With PBE, we obtain for VBiSi2S2 in P4mm (keeping the ScVSi2S2 lattice) a density of states within about 0.2 eV of the Fermi level of 0.528 states/eV per atom.

With PBE, we obtain for Pd2VTe4Se2 in P3m1 a density of states within about 0.2 eV of the Fermi level of 0.597 states/eV per atom, a spin polarisation near the Fermi level of 48.75 % and a largest spin moment on one atom of 1.733 μB.

When unstrained Si3N4 (P63/m) is measured, the volume is 10.42 Å³/atom (diffraction). With PET-OMat-S (machine-learned potential), we obtain for β-silicon nitride (+2% [1-100] uniaxial strain) a volume of 11 Å³ per atom.

Calculations on Zn2Mg2TeSe3 in Fmm2 with PET-OMat-S (machine-learned potential) yield a bulk modulus of 46 GPa.